{"compound": "trigonal Se", "method": "optB88-vdW", "remark": "doubtful: it relaxed to a cell whose proportions differ from the given one's by over 8%", "volume per atom [Å³ per atom]": 26.2, "experiment": "volume 27.26 Å³/atom (diffraction)"}
{"compound": "PtPd2CoSi4", "space_group": "Pm", "method": "SevenNet-l3i5 (machine-learned potential)", "VRH shear modulus G [GPa]": 41.44, "Hill-averaged Young's modulus [GPa]": 114.8, "Poisson's ratio νH in the Hill approximation": 0.385, "aggregate compressional wave velocity VP [km/s]": 5.129, "polycrystalline transverse sound velocity [km/s]": 2.219, "Debye temperature (elastic) [K]": 307.6}
{"compound": "MnTiO₃-I", "system": "biaxial ε∥ = -4.5%, (0001) plane", "method": "HSE06", "calculated lowest direct bandgap [eV]": 2.777, "highest spin magnetic moment among all atomic sites [μ_B]": 4.440, "experiment": "unstrained MnTiO3 (R-3): ordered moment 4.55 μB (powder, for Mn, 4.2 K, neutron diffraction)"}
{"compound": "C1 N1 Zr2", "space_group": "P3m1, No. 156", "method": "PBE", "E_form [eV per atom]": -1.38}
{"compound": "hexagonal Y₂O₃", "space_group": "P3̄m1, No. 164", "system": "biaxial ε∥ = +1%, (101̄0) plane", "method": "PBE", "calculated lowest direct bandgap [eV]": 4.628, "experiment": "unstrained Y2O3 (Ia-3): band gap 5.6 eV (approximate)"}
{"compound": "ordered SnS₁.₇₅Te₀.₂₅", "space_group": "P3m1, No. 156", "system": "biaxial ε∥ = -1.5%, (0001) plane", "method": "r2SCAN+D3(BJ)", "calculated energy gap [eV]": 0.00}
{"compound": "Ga1 Ge2 Sb1 Te5", "space_group": "P3m1, No. 156", "system": "biaxial ε∥ = +1.6%, (0001) plane", "method": "LDA", "E(ε) − E(0) [meV per atom]": 2.681, "average of the two in-plane principal stresses (tension taken as positive) [GPa]": 1.079}
{"compound": "GeSe", "system": "sheet, +0.75% uniaxial strain along a shortest lattice vector", "method": "PBEsol", "electron affinity χ [eV]": 3.48}
{"compound": "Mn1 Ni2 Pd1", "space_group": "Pmmm, No. 47", "method": "PBEsol", "density of states within about 0.4 eV of the Fermi energy [states/eV per atom]": 1.109, "highest spin magnetic moment among all atomic sites [μ_B]": 3.077}
{"compound": "Cu2 I1 Sb1", "space_group": "P3m1, No. 156", "method": "PBE+D3(BJ)", "density of states within about 0.4 eV of the Fermi energy [states/eV per atom]": 0.302}
{"compound": "O3 Sb2", "system": "2D sheet", "method": "PBE", "electron affinity χ [eV]": 2.15}
{"compound": "Al2 O6 Pb1 Zr1", "space_group": "R32, No. 155", "method": "PBE", "calculated lowest direct bandgap [eV]": 2.846}
{"compound": "Ge1 Si4 Sn1", "space_group": "Imm2, No. 44", "system": "biaxial ε∥ = -1.5%, (001) plane", "method": "GFN1-xTB (tight binding)", "E(ε) − E(0) [meV per atom]": 3.623, "average of the two in-plane principal stresses (tension taken as positive) [GPa]": -1.637}
{"compound": "As4 Mn1 Na7", "space_group": "P4̄2m, No. 111", "system": "at p = 1 GPa", "method": "PBEsol", "highest spin magnetic moment among all atomic sites [μ_B]": 2.737}
{"compound": "Ni2 Pd1", "space_group": "C2/c, No. 15", "system": "biaxial ε∥ = -1.6%, (010) plane", "method": "PBEsol", "maximum distance from Ni to its first-shell neighbors [Å]": 2.682, "lattice strain Δd/d0 of the (010) planes [%]": 1.519}
{"compound": "ordered Si₀.₅Sn₀.₅", "space_group": "Pmma, No. 51", "method": "B3LYP", "remark": "doubtful: the step to a band edge, which was taken from another method's bands, may not hold here", "calculated lowest direct bandgap [eV]": 0.916}